Computed values

Q: What does DFT (LDA) give for ScInAlN3 (P3m1) (-2.25% biaxial strain parallel to (10-10), zero out-of-plane strain)?
A: The hole mass (harmonic mean over directions) is 0.688 m_e and the mean in-plane stress, positive in tension is -13.86 GPa.

Task: estimate the SevenNet-l3i5 (machine-learned potential) result for CrN (I4/mmm) (ε_[110] = -2.4%, uniaxial).
Answer: volume 9.0 Å³/atom
When unstrained CrN (Fm-3m) is measured, the volume is 8.92 Å³/atom (diffraction).

Task: estimate the DFT (PBEsol) result for Mg5Co9P7 (P-6) (ε_[0001] = +2%, uniaxial).
Answer: lattice constant a 9.037 Å, lattice constant c 3.642 Å, density 5.600 g/cm³, mean distance to the nearest neighbour 2.274 Å, shortest distance from Mg to its first shell of neighbours 2.465 Å and longest distance from Mg to its first shell of neighbours 3.113 Å

Task: estimate the WC result for HgI (F-43m) (remark: doubtful: it includes the strain energy of another functional's geometry).
Answer: energy relative to the I4/mmm structure 313.7 meV/atom

Q: What does DFT (PBE) give for InGaAl4Sb6 (P3m1) (biaxial ε∥ = -0.8%, (0001) plane)?
A: The energy relative to the unstrained cell is 1.388 meV/atom and the mean in-plane stress, positive in tension is -0.870 GPa.

Q: What does PBE+U give for Na2ZnFeF7 (Ima2)?
A: The computed gap between filled and empty bands at the mesh's k-points, which can be wider than the band gap (0 if under 0.1 eV) is 2.99 eV.

Task: estimate the HSE06@PBE result for ordered Ga0.75Al0.25N (Cm) (biaxial ε∥ = -1%, (001) plane).
Answer: computed smallest direct gap 3.564 eV
When Ga0.75Al0.25N (alloy, P63mc) is measured, the band gap is 3.95 eV (film, 106 nm, 300 K, spectroscopic ellipsometry).

Task: estimate the HSE06@PBE result for TaNbSe5 (Cm) (+3% axial strain along [001] at fixed cross-section).
Answer: computed smallest direct gap 1.344 eV